tetragonal ordered CdS$_{0.4}$Se$_{0.6}$ [No. 119], neutral cadmium vacancy (next to 4 S), 30 atoms/cell by DFT-HSE06 -> calculated largest E$_{g}$ near the Fermi energy 1.782 eV, calculated highest occupied to lowest unoccupied eigenvalue gap 0.000 eV
GaAlSSe2 [Cc], neutral Al-on-Ga antisite, 30-atom cell by DFT-HSE06 -> calculated largest E$_{g}$ near the Fermi energy 3.293 eV, calculated highest occupied to lowest unoccupied eigenvalue gap 3.293 eV
Cu8Al3 [C2/m], (100) surface, 11.9 Å film by r²SCAN+D3(BJ) -> workfunction 4.4 eV
Sr₂AuN [P2₁/m] by DFT-r2SCAN -> average volume per atom 24 Å³ per atom; vs lab value: Sr2AuN (Cmcm): volume = 23.61 Å³/atom (diffraction)
orthorhombic silicon [No. 17] by GAM -> calculated largest E$_{g}$ near the Fermi energy 1.105 eV, calculated highest occupied to lowest unoccupied eigenvalue gap 1.105 eV; vs lab value: Si (diamond cubic, Fd-3m): band gap = 1.12 eV (300 K, absorptance spectroscopy with Tauc analysis)
rhombohedral ordered Mg$_{0.25}$Cd$_{0.75}$S$_{0.25}$Te$_{0.75}$ [No. 160], neutral cadmium vacancy (next to 1 S and 3 Te), 32 atoms/cell by DFT-HSE06 (remark: doubtful: the moment doesn't fit the electron count, so bands are partly filled on this k-mesh) -> calculated largest E$_{g}$ near the Fermi energy 0.930 eV, calculated highest occupied to lowest unoccupied eigenvalue gap 0.000 eV, net μ$_{spin}$ per cell 1.5 μB, highest spin moment of any atom 0.238 μB
trigonal ordered Ta$_{1.5}$Nb$_{0.5}$CN [No. 156], neutral nitrogen vacancy (next to 4 Ta), 32 atoms per supercell, pure elements as reference by MACE-MPA-0 (machine-learned potential) (remark: doubtful: it relaxed to a cell whose proportions differ from the given one's by over 8%) -> formation enthalpy 1.9 eV
orthorhombic ordered WSe$_{0.5}$Te$_{1.5}$ [No. 26], 2D slab, 1-layer slab by HSE12s (remark: doubtful) -> electron affinity (EA) 3.4 eV
CsNiCl3-type caesium cadmium bromide, neutral cadmium interstitial, 30 atoms per supercell, pure elements as reference by DFT-r2SCAN -> formation enthalpy 1.7 eV
2H beta-gallium(II) selenide, titanium substitutional on gallium, 1 in every 16 substituted by DFT-PBEsol -> net μ$_{spin}$ per cell 1 μB, highest spin moment of any atom 1.029 μB
BaSrZnP2 [Cmc21], (100) surface, 8.5 Å film by DFT-r2SCAN -> E$_{vac}$ − E$_{VBM}$ 3.2 eV
orthorhombic Ta$_{2}$Ni$_{5}$ intermetallic [No. 72], (010) facet, 10.9 Å thick film by DFT-r2SCAN -> avg. NN distance r$_{NN}$ 2.411 Å, geometric slab thickness excluding atomic radii 10.16 Å, shortest interatomic distance 2.369 Å
monoclinic ordered Sn$_{0.4375}$Ge$_{0.125}$Si$_{0.4375}$ [No. 3], bismuth substitutional on tin (site 4 of 5), 1 in every 14 substituted by SevenNet-l3i5 (machine-learned potential) -> ΔE$_{sub}$ 0.7 eV
MnFe2Co [P-6m2], (11-20) surface, 7.3 Å film by DFT-r2SCAN -> electronic density of states near the Fermi level (within about 0.2 eV) 0.705 states/eV per atom, spin polarization near the Fermi level -64.81 %, highest spin moment of any atom 4.221 μB
Ca2LaSbO6 [P21/c], (001) surface, 16.5 Å film by DFT-HSE06 -> avg. NN distance r$_{NN}$ 2.077 Å, geometric slab thickness excluding atomic radii 15.75 Å, shortest interatomic distance 1.911 Å
Ti3VFe4 [P4/mmm] by DFT-PBEsol -> E$_{f}$ -0.4 eV per atom
orthorhombic cobalt tellurite [No. 62], (001) facet, 10.5 Å thick film by DFT-HSE06 (remark: not the ground state) -> electron affinity (EA) 2.6 eV
2H-MoSe2 [P63/mmc], Pd substituting for Mo, 1 in 8 by r²SCAN+D3(BJ) -> length of lattice vector a 3.312 Å, c-axis lattice parameter 13.00 Å, average distance from the dopant site to its 6 nearest neighbors 2.607 Å, relative change in mean atomic volume 1.035 %
hexagonal Hf$_{4}$GeC$_{2}$S [No. 187] by r²SCAN+D3(BJ)-ATM -> electronic density of states near the Fermi level (within about 0.4 eV) 0.286 states/eV per atom
2H-vanadium diselenide, neutral interstitial oxygen atom, 24 atoms/cell by DFT-r2SCAN (remark: doubtful: the moment doesn't fit the electron count, so bands are partly filled on this k-mesh) -> net μ$_{spin}$ per cell 9.831 μB, highest spin moment of any atom 1.250 μB
orthorhombic barium magnesium fluoride [No. 63] by DFT-r2SCAN -> average volume per atom 14 Å³ per atom; vs lab value: BaMgF4 (Cmc21): volume = 14.44 Å³/atom (100 K, diffraction)
trigonal ordered In$_{0.5}$Al$_{0.5}$P$_{0.5}$Sb$_{0.5}$ [No. 156], (11$\bar{2}$0) facet, 4.2 Å thick film by DFT-r2SCAN -> E$_{vac}$ − E$_{VBM}$ 5.6 eV
ceria (cerium dioxide) [No. 225], niobium substitutional on cerium, 1 in every 8 substituted by DFT-r2SCAN -> net μ$_{spin}$ per cell 1.001 μB, highest spin moment of any atom 0.166 μB
tetragonal silver copper indium sulfide Ag$_{2}$CuInS$_{4}$ [No. 82] by DFT-PBEsol -> elastic modulus C$_{33}$ 78.71 GPa, elastic modulus C$_{44}$ 18.50 GPa, Poisson's ratio ν$_{H}$ in the Hill approximation 0.421